Simulation summary

In$_{5}$As$_{4}$Sb(100) (space group I$\bar{4}$m2) (4.4 Å slab) was studied in DFT (r2SCAN), where its IP equals 5.02 eV.
Within optB88-vdW, Cu$_{3}$Ni$_{2}$(001) (space group Immm) (18.6 Å slab) (remark: doubtful: it includes the strain energy of another functional's geometry) is found to have a specific surface energy of 1.78 J/m^2.
θ-Al$_{2}$O$_{3}$(100) (space group C2/m) (5.7 Å slab) was studied in revPBE+D3(BJ) (remark: doubtful: it includes the strain energy of another functional's geometry), where its specific surface energy equals 1.14 J/m^2. Experimentally, Al2O3 (phase not stated) has a mean surface energy of 0.905 J/m² (polycrystal).
Within EAM (force field), AgNi(10$\bar{1}$0) (space group R$\bar{3}$m) (5.4 Å slab) is found to have a specific surface energy of 1.20 J/m^2.
Pb$_{2}$SSe(110) (space group P2/m) (7.4 Å slab) was studied in DFT-PBEsol, where its mean nearest-neighbour distance equals 2.740 Å, its geometric slab thickness excluding atomic radii equals 6.562 Å and its minimum nearest-neighbour distance equals 2.672 Å.
Within DFT (LDA), an isolated sheet of 4H-SnS$_{2}$ (2 layers thick) is found to have an EA of 5.61 eV. When SnS2 (P-3m1) is measured, the electron affinity is 4.24 eV.
Within DFT (LDA), an isolated sheet of TaHfSe$_{4}$ (space group C2/m) (2 layers thick) is found to have a WF of 5.13 eV.
Within DFT-PBE, a Se-for-C substitution (next to 2 Ta and 4 W) in W$_{3}$TaC$_{4}$ (space group Pmm2) (1/16 substitution) (remark: doubtful: it includes the strain energy of another functional's geometry) is found to have a substitution energy E$_{sub}$ of 2.53 eV.
anti-NiAs-type NbN(10$\bar{1}$0) (10.2 Å slab) was studied in DFT (r2SCAN), where its specific surface energy equals 2.44 J/m^2.
An isolated sheet of Mo$_{2}$S$_{3}$Te (space group Cm) (1L) was studied in r2SCAN+D3(BJ), where its formation energy from the elements equals -0.77 eV per atom.
Within DFT (LDA), Zn$_{4}$MgSe$_{5}$ (space group Cm) is found to have a m$_{e}$* of 0.10 m_e.
A neutral Cu-on-Al antisite (next to 9 Al and 3 Cu) in CuAl3 (space group C2/m) (48-atom cell) was studied in vdW-DF-cx, where its N(E) within ~0.4 eV of E$_{F}$ equals 0.339 states/eV per atom.
Within RPBE, HfSiS(100) (space group P4/nmm) (8.8 Å slab) is found to have a calculated energy gap of 0.00 eV. In experiments on bulk HfSiS (PbFCl-type tetragonal, P4/nmm), the band gap is 0 eV (metallic, no gap).
Within DFT-PBEsol, NiZrSi$_{2}$(100) (space group Pmn2$_{1}$) (3.9 Å slab) is found to have a specific surface energy of 1.71 J/m^2.
A sheet of Hf2ZrS6 (space group C2/m) (1 layer) was studied in HSE06@PBE, where its EA equals 4.81 eV.
Ta3NbSe16I2 (space group F222) was studied in MACE-MPA-0 (machine-learned potential), where its atomic volume equals 28.9 Å^3/atom.
Within SevenNet-0+D3(BJ) (machine-learned potential), GaIn$_{4}$As$_{2}$Sb$_{3}$(010) (space group Cm) (8.9 Å slab) is found to have a specific surface energy of 0.53 J/m^2.
Within optB86b-vdW, Ta$_{3}$Ge$_{4}$Si$_{2}$(001) (space group C2) (20.0 Å slab) is found to have a WF of 4.48 eV.
Within AM05, Ag$_{2}$Sr(110) (space group Imma) (4.1 Å slab) is found to have a WF of 2.45 eV.
CoMnB$_{4}$(110) (space group Pmm2) (4.7 Å slab) was studied in DFT-PBEsol, where its WF equals 5.19 eV.
Zn$_{2}$HgMgO$_{4}$(11$\bar{2}$0) (space group P3m1) (6.7 Å slab) was studied in DFT (r2SCAN), where its EA equals 4.67 eV.
Within PET-OMat-S+D3(BJ) (machine-learned potential), a Ge-for-In substitution (site 1 of 3) in AlIn$_{3}$O$_{6}$ (space group R3) (1/12 substitution) is found to have a substitution energy E$_{sub}$ of 1.12 eV.
Within HSEsol, chalcopyrite-type SnZnSb$_{2}$(110) (8.9 Å slab) is found to have an IP of 4.90 eV.
Within DFT-PBEsol, Zn$_{2}$Cd$_{2}$S$_{3}$Se (space group P3m1) is found to have a length of lattice vector a of 3.995 Å and a cell length c of 13.18 Å.